Simulation summary

Pd-Ni-Cu-In compound PdNiCuIn [Pmmm] by DFT (PBEsol) => calculated VBM–CBM gap 0.00 eV
Ba₂CuO₂F₂ [I4/mmm], at 4 GPa by WC => calculated VBM–CBM gap 0.00 eV
delta-tungsten monocarbide, +1.2% axial strain in the [1-100] direction by hybrid DFT (HSE06) => calculated VBM–CBM gap 0.00 eV; vs observed: unstrained WC (P-6m2): band gap 0 eV (a metal, no gap)
rhombohedral perovskite potassium metaniobate, under +1.5% shear between [11-20] and [1-100] by DSH => calculated VBM–CBM gap 4.87 eV
calcium nickel fluoride (CaNiF₆) [R-3], biaxially strained by +1.2% in the (11-20) plane by PBEsol+U => calculated VBM–CBM gap 2.01 eV
LiCuZnHfS₄ [P222], -1% axial strain in the [010] direction by AM05 => calculated VBM–CBM gap 1.34 eV
BaTiAs₂O₈ [P-3] by hybrid DFT (HSE06) => calculated VBM–CBM gap 4.67 eV
AgPAsN [C2], C2 order with 50% unlike pairs by DFT (r2SCAN) (remark: doubtful: the cells may differ in a second way, such as a distortion that only some of them made, so their differences needn't come from the stated change) => calculated VBM–CBM gap 0.00 eV
Nb₂Sn₃SSe₉ [P3m1], biaxially strained by +4.5% in the (0001) plane by DFT-LDA => calculated VBM–CBM gap 0.00 eV
MnGe₂O₅ [P-1] by hybrid DFT (HSE06) (remark: not the ground state) => calculated VBM–CBM gap 2.78 eV
bismuth molybdenum oxide (Bi₂MoO₆) [Aea2] by hybrid DFT (HSE06) => calculated VBM–CBM gap 3.04 eV; vs observed: Bi2MoO6 (orthorhombic gamma phase (Aurivillius), Pca21): band gap 2.73 eV (powder, UV-Vis diffuse reflectance)
Ti-Ni compound TiNi₅ [C2/m] by hybrid DFT (HSE06) => calculated VBM–CBM gap 0.00 eV
Sc-Pd-Sn compound ScPdSn [P-62m] by hybrid DFT (HSE06) => calculated VBM–CBM gap 0.00 eV
CrB-type scandium monosilicide [Cmcm], at 4 GPa by DFT (PBEsol) => calculated VBM–CBM gap 0.00 eV; vs observed: ScSi (Cmcm) at ambient pressure: band gap 0 eV (metallic, no gap)
uranium iridium silicide (UIrSi) [Pnma], biaxially strained by +1.5% in the (001) plane by hybrid DFT (HSE06) => calculated VBM–CBM gap 0.00 eV
Ca-Y compound Ca₃Y [P4/nmm] by TPSS => calculated VBM–CBM gap 0.00 eV
ordered In₀.₅Ga₀.₅P [P3m1], biaxially strained by -0.75% in the (0001) plane by DFT (r2SCAN) => calculated VBM–CBM gap 1.09 eV; vs observed: unstrained In0.5Ga0.5P (alloy, F-43m): band gap 1.9 eV (295 K)
ordered ScRu₂Ga₀.₅In₀.₅ [P4/mmm] by hybrid DFT (HSE06) => calculated VBM–CBM gap 0.00 eV
W-Pd-Cu compound WPd₃Cu₂ [P4/mmm], +2% equibiaxial strain in (001), other strain components zero by hybrid DFT (HSE06) => calculated VBM–CBM gap 0.00 eV
barium zinc selenide (Ba₃ZnSe₄) [R-3c], -0.8% axial strain in the [0001] direction by hybrid DFT (HSE06) => calculated VBM–CBM gap 2.70 eV
Co-Pd-Ni compound Co₂Pd₃Ni₄ [C2/m] by DFT (r2SCAN) => calculated VBM–CBM gap 0.00 eV
Ca-Pd-Ga compound Ca₂Pd₃Ga [R-3m] by hybrid DFT (HSE06) => calculated VBM–CBM gap 0.00 eV
Mg₈TiSi₃O₁₆ [Pm] by GW (G₀W₀@r2SCAN) => calculated VBM–CBM gap 7.95 eV
sodium monoxide [R-3m] by CAM-B3LYP => calculated VBM–CBM gap 5.37 eV
antifluorite dirubidium oxide by DFT-LDA => calculated VBM–CBM gap 1.25 eV
CdInGaGeN₄ [I-4], -2% axial strain in the [100] direction by hybrid DFT (HSE06) => calculated VBM–CBM gap 1.84 eV
double perovskite strontium aluminum tantalate by r2SCAN0 => calculated VBM–CBM gap 6.24 eV
Ca-In-Sn compound CaInSn [P6₃/mmc], at 0.5 GPa by hybrid DFT (HSE06) => calculated VBM–CBM gap 0.00 eV
CdAsI [P2₁/m], biaxially strained by -3% in the (001) plane by rVV10 => calculated VBM–CBM gap 0.00 eV
K-Li-Bi compound K₂LiBi [Cmcm] by WC => calculated VBM–CBM gap 0.39 eV
InSb₂Se₄ [Cm], Cm-ordered by OFR2 => calculated VBM–CBM gap 0.00 eV
ordered Mg₀.₂₅Cd₀.₇₅Te [I-42m], biaxially strained by -0.75% in the (110) plane by DFT (r2SCAN) => calculated VBM–CBM gap 1.61 eV